Compound	Space group	Case	Theory	Remark	Result	experiment
Ti2C	P42/mnm	-	SCAN	-	cell volume per atom 13 Å^3/atom	-
LaAuAs	I41md, #109	-	DFT (r2SCAN)	-	DOS near EF (about ±0.2 eV) 0.521 states/eV per atom	-
CaMgAu2Si	I-4m2	on the lattice of CaMgAu2Al	hybrid DFT (HSE06)	-	DOS near EF (about ±0.2 eV) 0.445 states/eV per atom	-
Ga3AlN2P2	P3m1, #156	-	DFT (r2SCAN)	doubtful: differences from other cells or methods may come from unequal k-meshes, smearings or other settings; without LO-TO splitting	highest phonon wavenumber at q = 0 (without LO–TO splitting) 630 cm-1	-
YSc2Ni3	P4/mmm, #123	-	DFT (PBEsol)	-	elastic constant C33 177.7 GPa; elastic constant C44 40.28 GPa; free-carrier plasma energy averaged over all directions 5.686 eV; ωp (basal plane) 5.813 eV; Drude plasma energy ħω_p along the c axis 5.421 eV; direction-averaged ρλ 8.095 10⁻¹⁶ Ω m²	-
lutetium digermanate	C2/m, #12	cell parameters taken from Lu2Si2O7	HISS	-	calculated band-gap energy 7.0 eV	-
MnAlIn	Imma, #74	-	DFT (r2SCAN)	not the ground state	DOS near EF (about ±0.4 eV) 0.500 states/eV per atom; near-EF spin polarization -19.77 %; largest normal-mode wavenumber at the simulation cell's Brillouin-zone center 301.0 cm-1; largest atomic spin magnetic moment 3.315 μB; formation energy referenced to the P4/mmm phases of MnAl2 and MnIn2 83.97 meV atom⁻¹	-
YNi3ZnAl	P2/m, #10	-	DFT (r2SCAN)	-	cell volume per atom 15 Å^3/atom	-
CsKScBiS4	P2/m, #10	-	DFT (PBEsol)	-	speed of sound (shear waves, polycrystal) 2.468 km/s; ΘD (elastic) 275.8 K	-
Nb3B4	Immm, #71	-2.4% biaxial strain parallel to (100)	DFT (r2SCAN)	-	unit-cell parameter a 3.184 Å; lattice parameter b 3.224 Å; c lattice constant 13.75 Å; crystallographic density Dx 7.573 g/cm^3; mean nearest-neighbour distance 2.043 Å; smallest first-neighbour distance of niobium 2.321 Å	Nb3B4 (Immm): a = 3.137, b = 3.305, c = 14.82 Å (diffraction, on the paper's own axes); unstrained Nb3B4 (orthorhombic, Immm): density = 7.28 g/cm³ (theoretical density)
Au2SnS2Se	Cmc21, #36	-	DFT (PBEsol)	-	εs 10	-
AgMg2GaTe4	I-42m, #121	-	optPBE-vdW	-	ΔEf -0.6 eV per atom	-